DFT (PBE) run on w-BN, +2.4% uniaxial strain parallel to [1-100] (remark: without LO-TO splitting) finished: highest phonon wavenumber at q = 0 (without LO–TO splitting) = 1098 cm⁻¹; vs measured: unstrained BN (hexagonal, P63/mmc): highest zone-centre phonon = 1370 cm⁻¹ (Lorentz oscillator parameters from literature infrared data)
RPBE run on LaYTi2O6 (#225) finished: formation enthalpy = -2.87 eV atom⁻¹
PBE+U run on Co11ZnO16 (P-4m2) finished: V/N = 9.6 Å^3/atom
DFT (PBE) run on 2H-AgGaO2 (#194) finished: V/N = 12.5 Å^3/atom; vs measured: AgGaO2 (Pna21): volume = 13.59 Å³/atom (293 K, diffraction)